{"compound": "NaHf2BO2", "space_group": "P-3m1", "method": "DFT-HSE06", "calculated energy gap [eV]": 0.00}
{"compound": "ordered Na₀.₅Li₀.₅Te₃(112̄0) slab", "space_group": "P3m1, trigonal", "method": "r²SCAN+rVV10", "remark": "perhaps lowered by a distortion", "surface energy [J m-2]": 0.39}
{"compound": "PbBiHfO4Cl", "space_group": "P21/c", "method": "r²SCAN+rVV10", "energy separation to the next conduction band at the CBM [eV]": 0.50, "minimum energy spacing between the highest and second-highest valence bands near the band edge [eV]": 0.15, "smallest principal effective mass of holes [m0]": 3.73, "maximum eigenvalue of the hole effective-mass tensor [m0]": 27.49, "splitting between the spin-up and spin-down valence band maxima [eV]": 0.00, "VB1–VB2 splitting at the VBM [eV]": 0.39}
{"compound": "MgSi₁₀C₁₀", "space_group": "P3m1, trigonal", "system": "temperature: 300", "method": "DFT-r2SCAN", "κL along the highest-κ direction at 300 K (r2SCAN, BTE) [W/(m·K)]": 138.16, "lattice contribution to the thermal conductivity at 300 K (directional average, single isotope per element, r2SCAN + BTE) [W/(m·K)]": 126.41, "τ_4ph⁻¹/τ_tot⁻¹ for heat-carrying modes (r2SCAN-BTE, T = 300 K) [%]": 4.5, "Λ at κ_cum/κL = 0.5 (r2SCAN phonon BTE, 300 K) [nm]": 93.5, "lattice thermal conductivity κa at 300 K from r2SCAN BTE calculations [W/(m·K)]": 138.16, "phonon thermal conductivity along b at 300 K from r²SCAN Boltzmann transport calculations [W/(m·K)]": 138.16}
{"compound": "Cu₂SiTe₃", "space_group": "Cc, monoclinic", "method": "Meep, on r²SCAN with the gap of HSE06", "wire-grid polarizer extinction ratio at 248 nm [dB]": 39.0, "transmission of the wire grid at 248 nm [%]": 43}
{"compound": "BiIrSe₂(011̄2) slab", "space_group": "R3̄m, rhombohedral", "method": "r²SCAN+rVV10", "surface energy [J m-2]": 0.64}
{"compound": "α-SnS", "space_group": "Pnma", "method": "DFT-r2SCAN", "G-modulus [GPa]": 18, "elastic modulus (E) [GPa]": 44, "measured": "shear modulus 23.1 GPa (at room temperature, from the speeds of sound, on a sintered polycrystal), Young's modulus 39.6 GPa (ultrasonic pulse echo)"}
{"compound": "Mg₆Zn₂NiO₉", "space_group": "P3̄m1, trigonal", "method": "DFT-r2SCAN", "G-modulus [GPa]": 111, "elastic modulus (E) [GPa]": 275}
{"compound": "AcTaO₄", "space_group": "P2₁/c, monoclinic", "method": "DFT-HSE06", "calculated energy gap [eV]": 5.59}
{"compound": "CuAlSi2As4", "space_group": "I-4", "method": "DD-RSH-CAM with spin-orbit coupling", "calculated energy gap [eV]": 1.36}
{"compound": "SrSi₂", "space_group": "P3̄m1, trigonal", "method": "DFT-r2SCAN", "formation energy from the elements [eV/atom]": -0.42, "measured": "SrSi2 (I41/amd): formation enthalpy -120.9 kJ/mol, or -0.4177 eV/atom (298 K, Knudsen effusion mass spectrometry and weight loss)"}
{"compound": "MnNiAl2", "space_group": "Fm-3m", "system": "no spin", "method": "DFT-r2SCAN", "formation energy from the elements [eV/atom]": -0.31}
{"compound": "ScZrNb13", "space_group": "I4mm", "method": "DFT-r2SCAN", "remark": "the magnetic order is undecided", "magnetization M [μB per atom]": 0.04}
{"compound": "Al₂SnSb₂", "space_group": "Pnma, orthorhombic", "method": "HSE06+D3", "magnetization M [μB per atom]": 0.00}
{"compound": "NaAg₂Be₄Al₃O₁₀", "space_group": "R3̄m, rhombohedral", "method": "DFT-r2SCAN", "G-modulus [GPa]": 86, "elastic modulus (E) [GPa]": 224}
{"compound": "MgGa₂Te₄", "space_group": "P4̄2m, tetragonal", "method": "r²SCAN+rVV10", "B0 [GPa]": 35}
{"compound": "Os₁₂GeSi₁₁", "space_group": "P3, trigonal", "method": "DFT-r2SCAN", "B0 [GPa]": 221}
{"compound": "rhombohedral GeSe", "space_group": "R3m, rhombohedral", "system": "temperature: 300, bands: hse06, carriers: holes, doping: 19", "method": "AMSET without the carriers' screening of phonons (r²SCAN's bands fitted to HSE06's, with spin-orbit coupling)", "1/τ_POP (holes, pure crystal, 300 K) [per ps]": 27.9, "thermoelectric power from AMSET for 10¹⁹ holes/cm³ at 300 K [uV/K]": 302}
{"compound": "SbTe₂", "space_group": "P3̄m1, trigonal", "method": "r²SCAN+D4", "magnetization M [μB per atom]": 0.00}
{"compound": "Al₂SiAs₂Se₂", "space_group": "P4̄2m, tetragonal", "method": "DD-RSH-CAM with spin-orbit coupling", "calculated DD-RSH-CAM direct–fundamental gap difference Eg,dir − Eg [eV]": 0.24}
{"compound": "Pt₃Bi₂Sb", "space_group": "P6₃/mmc, hexagonal", "method": "r²SCAN+rVV10", "volume [A^3/atom]": 22.1}
{"compound": "NaBiS₂", "space_group": "C2/c, monoclinic", "method": "DFT-r2SCAN", "B0 [GPa]": 26}
{"compound": "Li₃BC₂", "space_group": "C2/m, monoclinic", "method": "DFT-r2SCAN", "spectral width of the transparent region above the lowest plasmon frequency [eV]": 0.21, "spectral width of the hyperbolic region [eV]": 2.43, "CIELAB chroma": 0.0, "lightness in CIE L*a*b* colour space": 83, "a*": 0.00, "b* (yellowness/blueness)": 0.0}
{"compound": "La₂NiO₄", "space_group": "P4₂/ncm, tetragonal", "system": "temperature: 300", "method": "Boltzmann equation in PET-OMat, on a structure that the potential relaxed and DFT didn't", "off-diagonal fraction κOD/κL at 300 K (phonon Boltzmann transport, MLFF) [%]": 31.33, "four-phonon scattering fraction for heat-carrying phonons at 300 K (BTE, MLIP) [%]": 11.3, "phonon mean free path at 50% cumulative lattice thermal conductivity at 300 K (BTE, machine-learning potential) [nm]": 5.5, "κL along a at 300 K (MLIP, BTE) [W/(m·K)]": 2.04, "phononic thermal conductivity κph parallel to the crystallographic b axis at 300 K from the BTE with a machine learning potential (MLP) [W/(m·K)]": 2.04, "phonon thermal conductivity along the c axis at 300 K from the BTE with an ML potential [W/(m·K)]": 2.10}
{"compound": "TiVC₂", "space_group": "Fd3̄m, cubic", "method": "DFT-r2SCAN", "magnetization M [μB per atom]": 0.00}
{"compound": "Fe₈Co₃Ni(113) slab", "space_group": "P4/mmm, tetragonal", "method": "DFT-r2SCAN", "surface energy [J m-2]": 2.57}
{"compound": "Y₂MgAg₆", "space_group": "I4/mmm, tetragonal", "method": "DFT-r2SCAN", "density ρ [g/cm^3]": 7.77, "signed distance to the hull of all other phases (positive above) [meV per atom]": 50, "cohesive energy [eV/atom]": 3.24, "density of states at the Fermi level [per eV per atom]": 0.37}
{"compound": "BaLaC₄", "space_group": "I4₁/amd, tetragonal", "method": "r²SCAN, from the optical spectrum", "Drude plasma frequency [eV]": 3.30}
{"compound": "Cu₂MgO₄", "space_group": "P2/c, monoclinic", "method": "DFT-r2SCAN", "magnetization M [μB per atom]": 0.00}
{"compound": "AgThNb2O3N3", "space_group": "R3", "method": "DFT-HSE06", "ion-clamped dielectric constant": 7.95, "wavenumber of the lowest optical phonon at the Γ point [1/cm]": -86, "ω_max(Γ) with LO–TO splitting [1/cm]": 971}
{"compound": "In₃AlGeSiAs₄", "space_group": "Pmn2₁, orthorhombic", "method": "DFT-HSE06", "calculated smallest valence-to-conduction band separation at the same k-point [eV]": 1.08}
{"compound": "BaAg₂P₄(131) slab", "space_group": "Fddd, orthorhombic", "method": "r²SCAN+rVV10", "surface energy [J m-2]": 0.76}